Q: What does HISS give for Co4PtSi5 (space group P4/m)?
A: The calculated band gap is 0.00 eV.

Q: What does DFT-HSE06 give for UBi2O6 (space group P-3m1) (+2% biaxial strain in the (0001) plane)?
A: The calculated minimum direct energy gap is 3.165 eV and the hole effective mass (harmonic mean over directions) is 1.559 mₑ.

Task: estimate the DFT-r2SCAN result for KPH (space group P1) (-1.5% uniaxial strain along [100]) (remark: doubtful: this method may have relaxed the cell to another structure than the given one).
Answer: calculated band gap 2.16 eV

Q: What does r2SCAN+rVV10 give for Te2Se (space group P63mc) (-1.5% uniaxial strain along [0001])?
A: The mean atomic volume is 30.2 A^3/atom.

Q: What does AM05 give for Zr2CrAg (space group P4/mmm) (remark: doubtful: it includes the strain energy of another functional's geometry)?
A: The ΔH_f is 0.03 eV atom⁻¹.

Task: estimate the DFT (LDA) result for Sc3As2Se (space group C2/m) (Immm order).
Answer: mean density of states in a window of roughly ±0.4 eV centred on E_F 0.354 states/eV per atom

Task: estimate the TASK result for MoSe3 (space group Imma).
Answer: reflectance R at λ = 589 nm 43.45 %, optical constant n at 589 nm 2.454, absorption index k at 589 nm 2.330, optical constant n at 193 nm 1.525 and absorption index k at 193 nm 1.332

Q: What does MACE-MPA-0 (machine-learned potential) give for Ir3Sn4 (space group R-3m)?
A: The ΔH_f is -0.23 eV atom⁻¹.

Q: What does DFT-PBEsol give for Ti2Co3Mg2 (space group R3m)?
A: The mean density of states in a window of roughly ±0.2 eV centred on E_F is 1.082 states/eV per atom, the spin polarization around the Fermi energy is -21.06 % and the max. atomic spin moment m_s is 1.275 μB.

Task: estimate the DFT-HSE06 result for Au3Cu (space group Pmmn) (remark: doubtful: the k-mesh, or the interpolation on it, may be too coarse).
Answer: mean density of states in a window of roughly ±0.2 eV centred on E_F 0.251 states/eV per atom

Q: What does DFT-PBEsol give for CaMgGe (space group P-62m) (+2.4% uniaxial strain along [0001])?
A: The mean atomic volume is 22.9 A^3/atom.

Task: estimate the MACE-MPA-0 (machine-learned potential) result for Ca2Ir3Sn (space group R-3m).
Answer: G_H 46.78 GPa, E_VRH 125.4 GPa, C11 198.4 GPa, C12 98.41 GPa, C13 94.77 GPa and C33 202.8 GPa

Q: What does DFT-HSE06 give for Ba5Bi2OS (space group P4/mmm)?
A: The calculated band gap is 1.06 eV.

Q: What does r2SCAN-L give for NaInPH (space group P63mc) (remark: doubtful: it includes the strain energy of another functional's geometry)?
A: The ΔH_f is -0.35 eV atom⁻¹.

Q: What does rev-vdW-DF2 give for TaSn2S4Se2 (space group P3m1)?
A: The density ρ is 5.641 g cm⁻³, the mean nearest-neighbor separation is 2.622 Å, the a is 3.550 Å, the c is 19.00 Å and the mean distance between the tin site and the 6 closest atoms is 2.617 Å.

Q: What does DFT-r2SCAN give for CaInAlSe4 (space group I-4) (+2% biaxial strain in the (100) plane, other dimensions held) (remark: doubtful)?
A: The hole effective mass (harmonic mean over directions) is 1.364 mₑ.

Q: What does MACE-MPA-0+D3(BJ) (machine-learned potential) give for SrCu2GeSe4 (space group P3221)?
A: The C44 is 20.41 GPa, the polycrystalline Poisson's ratio ν (Hill average) is 0.315, the polycrystalline longitudinal sound velocity is 3.821 km s⁻¹, the speed of sound (shear waves, polycrystal) is 1.985 km s⁻¹ and the Debye characteristic temperature from elastic data is 231.4 K.
Experiment gives SrCu2GeSe4 (Ama2) a Debye temperature of 240 K (polycrystal, calorimetric, Cp/T against T^2).

Task: estimate the DFT-PBEsol result for Ru2AgCu4 (space group R3m) (+1.5% biaxial strain in the (0001) plane).
Answer: mean density of states in a window of roughly ±0.2 eV centred on E_F 0.871 states/eV per atom, strain energy per atom 6.957 meV atom⁻¹ and mean biaxial stress (tension positive) 5.682 GPa

Task: estimate the DFT-PBEsol result for Ta4MoSi3 (space group I4/mcm).
Answer: ΔH_f -0.61 eV atom⁻¹

Q: What does DFT-r2SCAN give for IrSnTe (space group P21/c)?
A: The photon energy at which the absorption coefficient reaches 10 μm⁻¹ is 1.313 eV, the reflectance R at λ = 589 nm is 45.74 %, the optical constant n at 589 nm is 4.644, the absorption index k at 589 nm is 1.543, the optical constant n at 193 nm is 1.425 and the absorption index k at 193 nm is 2.482.

Q: What does PET-OMat-S (machine-learned potential) give for Ru4AgPt3Al8 (space group I4/mmm) (remark: without LO-TO splitting)?
A: The highest optical phonon frequency at Γ is 386 cm⁻¹.

Q: What does DFT-r2SCAN give for Zn2SeTe (space group P3m1)?
A: The hole effective mass (harmonic mean over directions) is 0.324 mₑ.

Task: estimate the DFT-r2SCAN result for MgZnS2 (space group Pmc21) (-3.6% uniaxial strain along [010], other dimensions held).
Answer: electron effective mass m* 0.25 mₑ

Q: What does r2SCAN+SOC give for PtAgRu6 (space group P4/mmm) (on the lattice of PtAgCu6)?
A: The calculated band gap is 0.00 eV.

Task: estimate the DFT (LDA) result for In2GaPBi2 (space group I-4m2).
Answer: mean density of states in a window of roughly ±0.2 eV centred on E_F 0.097 states/eV per atom, G_H 22.73 GPa, E_VRH 59.21 GPa, C11 83.23 GPa, C12 28.06 GPa and C13 38.77 GPa

Task: estimate the DFT-PBEsol result for Hf3VN (space group Pm-3m) (on the lattice of Hf3TaN).
Answer: calculated band gap 0.00 eV

Q: What does r2SCAN+D3(BJ) give for Cd2Al2S2Se3 (space group P-3m1) (on the lattice of Mg2Al2S2Se3)?
A: The mean nearest-neighbor separation is 2.382 Å and the mean distance between the cadmium site and the 6 closest atoms is 2.693 Å.

Task: estimate the DFT-HSE06 result for NaGaO2 (sodium gallate) (space group R-3m).
Answer: electron effective mass m* 0.32 mₑ

Task: estimate the DFT (LDA) result for FePd6Sb (space group P4/mmm) (-1.5% biaxial strain in the (001) plane).
Answer: magnetic moment per atom 0.55 μ_B/atom

Task: estimate the DFT-HSE06 result for BaBi2PdO5 (space group P4/mbm).
Answer: density ρ 9.152 g cm⁻³, mean nearest-neighbor separation 2.201 Å, a 6.713 Å, c 5.973 Å and mean distance between the bismuth site and the 8 closest atoms 2.542 Å

Q: What does DFT-HSE06 give for TiMoHfO9 (space group P4mm) (remark: doubtful: it relaxed to a cell whose proportions differ from the given one's by over 8%)?
A: The calculated band gap is 0.00 eV.

Q: What does rev-vdW-DF2 give for TaW2S4Se2 (space group P3m1)?
A: The mean atomic volume is 19.8 A^3/atom.